Within DFT (PBEsol), a sheet of InSe is found to have an electron affinity χ of 3.7 eV.
Within DFT (PBEsol), manganese telluride [P63/mmc] (+3% equibiaxial strain in (11-20), other strain components zero) is found to have a net magnetization of 0.0 Bohr magnetons per atom.
Within DFT-LDA, an isolated sheet of BiSbSeTe2 (remark: without LO-TO splitting) is found to have a top zone-centre optical mode of 187 cm^-1.
Within DFT (PBEsol), Zn2CuO3 [Cm] is found to have a volume of 12 Å3/atom.
Within DFT (PBE), CrTa7N8 [P-3m1] is found to have a calculated electronic band gap of 0.0 eV.
Ta3HfC4 [C2/m] (under biaxial strain of +2% in the (100) plane) was studied in RPBE, where its density of electronic states g(E) within roughly 0.2 eV on either side of the Fermi level equals 0.310 states/eV per atom.
AlBP2 [P-6m2] was studied in PBEsol+D3(BJ), where its volume equals 14 Å3/atom.
lithium metathiogermanate [Cc] (shear strain of +1.12% between the [001] and [010] directions) was studied in HSE06@PBE, where its calculated electronic band gap equals 3.4 eV.
Within r2SCAN meta-GGA, ZnNiB [Pmn21] is found to have a density of electronic states g(E) within roughly 0.2 eV on either side of the Fermi level of 0.329 states/eV per atom.
Within SevenNet-0 (machine-learned potential), TeO3 [R-3c] (-4.5% biaxial strain in the (0001) plane) is found to have a strain energy per atom of 18.86 meV/atom and an average in-plane normal stress (+ tensile, − compressive) of -6.413 GPa.
Within MACE-MPA-0 (machine-learned potential), GaInPAs [R3m] (under biaxial strain of +1.2% in the (0001) plane) is found to have a strain energy per atom of 2.741 meV/atom and an average in-plane normal stress (+ tensile, − compressive) of 1.421 GPa.
Co2CuNi [Cmmm] was studied in DFT (PBE), where its net magnetization equals 1.0 Bohr magnetons per atom.
pyrite-type silicon diphosphide was studied in DFT (PBEsol), where its E_f equals -0.2 eV per atom.
GaBAs2 [P-4m2] (on the lattice of GaBP2) was studied in r2SCAN meta-GGA, where its arithmetic mean of the Voigt and Reuss shear moduli equals 83.24 GPa, its VRH-averaged elastic modulus E equals 214.9 GPa, its elastic constant C11 equals 298.1 GPa, its elastic constant C12 equals 76.42 GPa and its elastic constant C13 equals 128.9 GPa.
InY2N3 [P-3m1] was studied in PET-OMat-S (machine-learned potential), where its elastic constant C44 equals 73.91 GPa, its isotropic Poisson ratio (VRH) equals 0.264, its polycrystalline longitudinal elastic wave velocity vl equals 6.364 km s⁻¹, its speed of sound (shear waves, polycrystal) equals 3.605 km s⁻¹ and its Debye temperature (elastic) equals 493.6 K.
silicon carbide [Pmm2] (under biaxial strain of +2.4% in the (010) plane) was studied in revPBE, where its density of electronic states g(E) within roughly 0.2 eV on either side of the Fermi level equals 0.145 states/eV per atom.
Within DFT (PBEsol), monoclinic tungsten trioxide [P21/c] (-1% [010] uniaxial strain) is found to have a longest W bond length in the first coordination shell of 2.105 angstrom and an avg. transverse strain εT of -0.093 %.
Within GLLB-SC, ordered Sn0.1Si0.4Ge0.5 [I-4] (+2% strain along the [100] axis, no transverse cell relaxation) is found to have an effective mass of electrons of 0.28 m₀.
Within vdW-DF-cx, SnHfS4 [P-3m1] (under biaxial strain of +1.2% in the (0001) plane) is found to have a strain energy per atom of 3.105 meV/atom and an average in-plane normal stress (+ tensile, − compressive) of 1.812 GPa.
Within PBE+D3(BJ), SnZrS3Se [P3m1] (at 1.5 GPa) is found to have a change in cell volume of -3.901 %.
Within PET-OMat-S (machine-learned potential), marcasite-type FeSe2 [Pnnm] is found to have a volume of 17 Å3/atom. When it is measured, the volume is 16.52 Å³/atom (198 K, diffraction).
Within rev-vdW-DF2, Sn2SiC [R3m] (at 4 GPa) is found to have a volume of 19 Å3/atom.
O1-nickel dioxide [P-3m1] was studied in DFT-LDA, where its E_f equals -1.0 eV per atom.
Within HSE06 hybrid DFT, an isolated sheet of PdPtSe2S2 (biaxially strained in plane by -0.8%) is found to have a calculated smallest direct gap of 2.350 eV.